DFT results

LDA (VWN) run on CoCu (P4/nmm, No. 129), superlattice period 2 + 2 finished: magnetization M = 0.74 μB/atom
HSEsol run on Pb2BiTaO6 (Amm2) finished: computed VBM–CBM gap = 2.35 eV
LAK run on ordered GeS0.5Te0.25Se0.25 (Pm, No. 6), superlattice period 1 + 1 (remark: doubtful: the gap is so narrow that the bands may be inverted) finished: directionally averaged hole effective mass (harmonic mean) = 0.060 m_e
PBE+D3(BJ) run on NbS2, freestanding sheet, two monolayers stacked with a 180° twist, sulfur above niobium finished: E_vac − E_F = 6.10 eV
r²SCAN run on Cu3Se2 (P4mm, No. 99) (remark: doubtful: it includes the strain energy of another functional's geometry) finished: enthalpy of formation = -0.13 eV/atom [experiment: Cu3Se2 (P-421m): formation enthalpy -98.9 kJ/mol (powder, 298.15 K, calorimetry)]
r²SCAN run on CuAu-ordered Ga2AsP (P-4m2), 1 + 1 superlattice finished: θ_D from elastic constants = 391.6 K
PBEsol run on PdPtNi2Ge4 (Pm), 2 + 2 superlattice finished: computed VBM–CBM gap = 0.00 eV
WC run on Pb4MnFeSe4Te2 (P3m1, No. 156), superlattice period 2 + 2 finished: D(E) averaged from about 0.4 eV below to about 0.4 eV above E_F = 0.390 states/eV per atom, spin polarization around the Fermi energy = -51.04 %, maximum atom-resolved spin moment = 4.531 μ_B
HSEsol run on Sc2InN3 (P3m1) finished: computed VBM–CBM gap = 2.68 eV
PBE+D3(BJ) run on Cr2S2Se, freestanding sheet, bilayer, parallel stacking, S over S finished: magnetization M = 0.89 μB/atom
PBE+D3(BJ) run on InSe, freestanding sheet, bilayer, 180° twist, Se on top of Se finished: cell length a = 4.023 Å, mean NN distance = 2.661 Å, out-of-plane distance between the outermost atoms = 14.48 Å, vertical separation of the two layer centers = 9.089 Å
PBE0@PBE run on Ge2Sb2S5, freestanding sheet, 2L, θ = 0°, S aligned over a deeper S atom finished: ionization potential (IP) = 5.87 eV